Simulation summary

According to PET-OMat-S (machine-learned potential), TaGa3 (I4/mmm) has an average volume per atom of 16.0 Å³ per atom. Measurements on it find a volume of 16.05 Å³/atom (diffraction). According to DFT (PBEsol), substitutional O on the C site in NbMoCN (#156) (sublattice concentration 1/9) has a DOS near EF (about ±0.4 eV) of 0.305 states/eV per atom. At the DFT (PBEsol) level, substitutional Ca on the La site in NaLaScNbO6 (#12) (sublattice concentration 1/4) shows a net spin magnetisation per cell of 1 Bohr magnetons and a largest local spin magnetic moment μ_spin of 0.083 Bohr magnetons. At the DFT (PBE) level, the (100) surface of GeSiN2O (P21) (19.3 Å film) shows a nearest-neighbor distance averaged over all atoms of 1.699 Å, a film thickness measured between the outermost atomic centers of 17.83 Å and a shortest interatomic distance d_min of 1.611 Å. At the DFT-LDA level, the (0001) FeRu3 surface (#194) (thickness t = 8.3 Å) (remark: doubtful: it includes the strain energy of another functional's geometry) shows a surface energy σ of 3.24 J/m². At the PW91 level, the (110) surface of gamma-CuBr (F-43m) (11.8 Å film) (remark: doubtful: the cells may differ in a second way, such as a distortion that only some of them made, so their differences needn't come from the stated change) shows a surface energy σ of 0.00 J/m². At the rev-vdW-DF2 level, a sheet of CuSn3O4 (I4mm) (1 layer) shows a DOS near EF (about ±0.2 eV) of 0.213 states/eV per atom, a spin polarization near EF of 15.56 % and a largest local spin magnetic moment μ_spin of 0.276 Bohr magnetons. According to DFT (PBE), substitutional Br on the Te site in a sheet of Sb2Se2Te (biaxially strained in plane by +1.5%, doped at 1 in 7) (remark: doubtful) has a net spin magnetisation per cell of 0.248 Bohr magnetons and a largest local spin magnetic moment μ_spin of 0.009 Bohr magnetons. According to HSE06@PBE, the (100) InGa2As3 surface (#44) (thickness t = 6.1 Å) has a theoretical Eg of 0.80 eV. At the r2SCAN meta-GGA level, the (11-20) TiBi2AlO6 surface (#148) (thickness t = 11.1 Å) shows an E_vac − E_VBM of 4.75 eV. According to PBE+D3(BJ), Ca3ZnF8 (#221) (remark: doubtful: it includes the strain energy of another functional's geometry) has a formation energy of -3.52 eV atom⁻¹. At the PET-OMat-S (machine-learned potential) level, Hf2Ti7 (#38) shows a B0 of 100 GPa. According to AM05, SrSnS3 (#62) has a theoretical largest gap near EF of 0.682 eV and a theoretical energy gap between occupied and unoccupied states of 0.682 eV. At the PBE+D3(BJ) level, SbSBr (#62) shows a cell parameter a of 8.178 Å, a b-axis lattice constant of 3.929 Å, a c of 9.709 Å, a crystallographic density Dx of 4.976 g cm⁻³, a nearest-neighbor distance averaged over all atoms of 2.654 Å and an average distance between Sb and its 5 nearest neighbours of 2.743 Å. In experiments on it, a = 8.178, b = 3.934, c = 9.7 Å (diffraction, on the paper's own axes) and the density is 4.94 g/cm³ (298 K, X-ray). According to optB86b-vdW, a sheet of MoWS4 (remark: doubtful: it includes the strain energy of another functional's geometry) has a mixing energy relative to isostructural WS2 and MoS2 sheets of -2.180 meV per atom. At the AM05 level, neutral Cu on the Sb site (4-fold site) in LaCuSb2 (#129) (supercell of 32 atoms) shows a DOS near EF (about ±0.4 eV) of 0.321 states/eV per atom. At the DFT (PBEsol) level, K2AgAuO4 (#2) shows a modulus of rigidity (Hill average) of 25.32 GPa, a VRH Young's modulus of 66.68 GPa, a highest phonon frequency at q = 0 for the cell used in the calculation of 571.6 cm^-1, a Poisson's ratio (Hill) of 0.317, a longitudinal sound velocity vl (polycrystalline) of 3.976 km/s and a transverse acoustic velocity vT in polycrystalline form of 2.058 km/s. At the PET-OMAD-S (machine-learned potential) level, the (11-20) BaCuP surface (#194) (thickness t = 8.5 Å) shows a surface energy σ of 0.72 J/m². According to MACE-MPA-0+D3(BJ) (machine-learned potential), the (100) BaBiO2Br surface (#107) (thickness t = 8.1 Å) has a surface energy σ of 0.68 J/m². According to DFT (PBEsol), the (10-10) Sn3SeTe2 surface (#164) (thickness t = 11.3 Å) has a surface energy σ of 0.41 J/m². At the PBE+D3(BJ) level, a neutral Sb vacancy (5-fold site) in BiSbS3 (Cm) (30-atom cell, from the pure elements) shows a defect formation energy of 1.73 eV. At the optB88-vdW level, the (100) HfNF surface (#31) (thickness t = 5.0 Å) shows an E_vac − E_VBM of 5.75 eV. At the PBE+D3 level, a neutral Bi-on-Ga antisite in BiGaO3 (R3c) (30-atom cell, from the pure elements) (remark: doubtful: it includes the strain energy of another functional's geometry) shows a defect formation energy of 3.44 eV. According to DFT (PBE), substitutional Ni on the Co site in TiNbCo4 (#216) (sublattice concentration 1/16) (remark: doubtful: it includes the strain energy of another functional's geometry) has an energy of substitution of -0.07 eV. At the DFT (PBEsol) level, the (110) PdPtS2 surface (#25) (thickness t = 9.0 Å) shows a nearest-neighbor distance averaged over all atoms of 2.263 Å, a film thickness measured between the outermost atomic centers of 7.374 Å and a shortest interatomic distance d_min of 2.221 Å. According to r2SCAN meta-GGA, neutral Y on the Sn site in AuCu3-type YSn3 (supercell of 32 atoms) has an avg. 1NN radial relaxation around the defect (+ outward, − inward) of 0.016 Å and a maximum atomic displacement in the host lattice of 0.246 Å. At the DFT (PBE) level, AlInPSb (#8) shows a crystallographic density Dx of 4.373 g cm⁻³, a nearest-neighbor distance averaged over all atoms of 2.528 Å, a cell parameter a of 14.30 Å, a b-axis lattice constant of 4.281 Å, a c of 7.420 Å and a lattice parameter β (conventional cell) of 100.0 deg. According to DFT (PBEsol), Bi substituting for Pb (next to 6 Mg and 6 Pb) in MgPb2 (P-6m2) (1 in 16) (remark: doubtful) has a DOS near EF (about ±0.4 eV) of 0.436 states/eV per atom. At the GLLB-SC level, a 2D sheet of Zr3PtSe8 shows a theoretical Eg of 0.65 eV. According to PET-MAD-S 1.6+D3(BJ) (machine-learned potential), Cd2SbPS6 (#8) has an average volume per atom of 23.1 Å³ per atom. According to rev-vdW-DF2, a 2D sheet of PbSnO2 (#99) (3 layers thick) has a cleavage energy of 0.66 J/m². According to WC, a 2D sheet of alpha-SnO (#129) (2 layers thick) has an E_vac − E_VBM of 4.43 eV. When SnO (P4/nmm) is measured, the ionisation energy is 4.65 eV (film, p-type, measured in air, photoelectron spectroscopy in air).